Calculated properties

At the LDA level, SnAu (P3m1) (remark: doubtful: it includes the strain energy of another functional's geometry) shows an E_form of 0.01 eV atom⁻¹. When SnAu (hexagonal, P63/mmc) is measured, the formation enthalpy is -30.5 kJ/mol (298 K).
According to GGA-PBEsol, In3As2Sb (Cm) has an E_form of -0.14 eV atom⁻¹.
At the GGA-PBE level, Ca2AsF (P-3m1) shows an E_form of -1.84 eV atom⁻¹.
According to GGA-PBE, Al2K2SO3 (R-3m) has an E_form of -2.14 eV atom⁻¹.
At the PET-OMat-S (machine-learned potential) level, HfTiSi2 (Pmmm) shows an E_form of -0.47 eV atom⁻¹.
According to PBE+D3, γ-silicon nitride (remark: doubtful: it includes the strain energy of another functional's geometry) has an E_form of -1.12 eV atom⁻¹. Experiment gives it a formation enthalpy of -776 kJ/mol (powder, oxide melt drop solution calorimetry).
At the MACE-MPA-0 (machine-learned potential) level, PbSiSb2 (R3m) (remark: doubtful: it includes the strain energy of another functional's geometry) shows an E_form of 0.22 eV atom⁻¹.
At the GGA-PBE level, NiFeRu2Si8 (R3m) shows an E_form of -0.31 eV atom⁻¹.
According to MACE-MPA-0 (machine-learned potential), HfZrO4 (P21) has an E_form of -3.63 eV atom⁻¹.
According to PET-MAD-S 1.6+D3(BJ) (machine-learned potential), Al4TeSeS2 (P3m1) has an E_form of -0.79 eV atom⁻¹.
At the GGA-PBEsol level, ZrSiC2 (P-4m2) shows an E_form of 0.07 eV atom⁻¹.
According to GGA-PBE, AgCuO (Cmme) has an E_form of -0.29 eV atom⁻¹.
According to PBE+D3(BJ), Ga4PAsSb2 (R3m) (remark: doubtful: it includes the strain energy of another functional's geometry) has an E_form of -0.17 eV atom⁻¹.
At the rVV10 level, PtZrSi (F-43m) shows an E_form of -0.93 eV atom⁻¹.
At the r²SCAN level, ZnCdCu2O4 (P4/mmm) (remark: doubtful: it includes the strain energy of another functional's geometry) shows an E_form of -0.88 eV atom⁻¹.
At the GGA-PBE level, ZrSiCSn (Pmm2) shows an E_form of 0.32 eV atom⁻¹.
According to MACE-MPA-0 (machine-learned potential), La2ScYO6 (P-3m1) has an E_form of -3.30 eV atom⁻¹.
At the PET-OMat-S (machine-learned potential) level, NiMnSb (I-4m2) (remark: not the ground state) shows an E_form of -0.21 eV atom⁻¹.
At the MS2 level, YK2Te2F (Cmmm) (remark: doubtful: it includes the strain energy of another functional's geometry) shows an E_form of -1.72 eV atom⁻¹.
According to r²SCAN, SnSi3O8 (P1) has an E_form of -2.56 eV atom⁻¹.
At the r²SCAN level, VTaO4 (Pmn21) (remark: doubtful: it includes the strain energy of another functional's geometry) shows an E_form of -2.88 eV atom⁻¹.
According to LDA, FeS (ferrous sulfide) (P4/nmm) has an E_form of -0.70 eV atom⁻¹. Measurements on FeS (troilite, P-62c) find a formation enthalpy of -100 kJ/mol (298.15 K).
According to r²SCAN+rVV10, TiSi3C4 (R3m) (remark: doubtful: it includes the strain energy of another functional's geometry) has an E_form of -0.28 eV atom⁻¹.
At the MACE-MPA-0 (machine-learned potential) level, WMo2N3 (Cmc21) shows an E_form of -0.33 eV atom⁻¹.